Simulation summary

We ran r²SCAN on Sr2N2S (C2/c) and found that its net magnetization is 0.00 μB per atom.

When Y2NiIr4Ga3 (P-4m2) is calculated with r²SCAN, the net magnetization is 0.07 μB per atom.

We ran r²SCAN on Fe2Ni (#63) and found that its net magnetization is 2.19 μB per atom.

We ran r²SCAN on Sr3CuIrO6 (C2/c) and found that its net magnetization is 0.00 μB per atom. Experimentally, Sr3CuIrO6 (C2/c) has a saturation moment per atom of 0.05455 μB (chain structure of alternating CuO4 plaquettes and IrO6 octahedra, magnetization).

We ran r2SCAN+rVV10 on Rb2TlPuCl6 (#14) and found that its net magnetization is 0.50 μB per atom.

We ran r²SCAN on Na3Pb2TcO6 (#12) and found that its net magnetization is 0.17 μB per atom.

We ran r²SCAN on CuMgPu2O8 (#65) and found that its net magnetization is 0.25 μB per atom.

We ran r²SCAN on Ni13Au3 (#38) and found that its net magnetization is 0.61 μB per atom.

We ran r²SCAN on MoPd5Au2 (I4/mmm) and found that its net magnetization is 0.00 μB per atom.

We ran r²SCAN on BaMnS3 (Pnma) and found that its net magnetization is 0.00 μB per atom.

We ran r²SCAN on Sc3MgN (#8) and found that its net magnetization is 0.00 μB per atom.

When LuCu3Fe4O12 (Im-3) is calculated with r2SCAN+U, the net magnetization is 0.00 μB per atom.